The (10-17) face of N5 Th4 Y1 [R-3m] was studied in r²SCAN, where its surface energy equals 1.3 J/m².
La1 N1 O5 Ta2 [P4/mmm] (wavelength: 193) was studied in HSE06 with independent particles, where its absorption coefficient at 193 nm on HSE06's bands equals 66.12 per μm and its electronic permittivity by independent particles on HSE06's bands equals 4.99.
Br2 H12 K8 Ni3 [Pm-3m] was studied in r²SCAN, where its volume equals 19 Å³ per atom.
Within r²SCAN+rVV10, Al3 K1 P4 Sn1 [P3m1] is found to have a lattice thermal conductivity along a at 300 K by the Boltzmann equation in r2SCAN of 15.26 W/(m K), a lattice thermal conductivity along b at 300 K by the Boltzmann equation in r2SCAN of 15.26 W/(m K), a lattice thermal conductivity along c at 300 K by the Boltzmann equation in r2SCAN of 1.14 W/(m K), a free path beyond which half of the heat is carried at 300 K by the Boltzmann equation in r2SCAN of 31.4 nm, a mean lattice thermal conductivity with one isotope of each element at 300 K by the Boltzmann equation in r2SCAN of 10.76 W/(m K) and a share of the heat-carrying phonons' scattering that is by four-phonon collisions at 300 K by the Boltzmann equation in r2SCAN of 11.5 %.
Within DD-r²SCANH with spin-orbit coupling, Ga2 Se1 Te1 [R3m] is found to have a calculated band gap of 1.1 eV. In the lab, GaTe0.5Se0.5 (alloy, monoclinic, C2/m) shows a band gap of 1.8 eV (nanostructure, photoluminescence).
Ir2 Ni1 [Pnma] was studied in r²SCAN, where its largest atomic moment equals 0.63 μB, its magnetisation equals 0.33 T, its size of the spin polarisation at Fermi level equals 2 % and its lead of parallel spins over the best other order equals 16 meV per magnetic atom.
SnP2O7 [P63/m] was studied in an optimally tuned hybrid (PBE-based, with a spin-orbit correction), where its calculated excess of the least direct gap over the band gap, by the optimally tuned hybrid equals 0.00 eV.
Within r²SCAN, B3 Lu1 O6 [Ibam] is found to have an energy of formation of -2.9 eV per atom.
Dy2Ni3B6 [Cmmm] (compare: mixture) was studied in PBEsol against the same mixture, where its energy in PBEsol above the mixture of its competing phases equals -8 meV per atom.
Within r²SCAN+rVV10, pilsenite (Bi4Te3) is found to have a net moment of 0.0 μB per atom.
Fe1 Ge2 Mn1 [P2_1] (double counting: fixed, bands: r2scan, kelvin: 600) was studied in r²SCAN+DMFT at 600 K with a fixed double counting, paramagnetic, with an assumed rate for phonons, where its resistivity at 600 K by DMFT equals 238 μΩ cm.
Within r²SCAN+rVV10, Na4SnP6O18 [P1] is found to have a net moment of 0.0 μB per atom.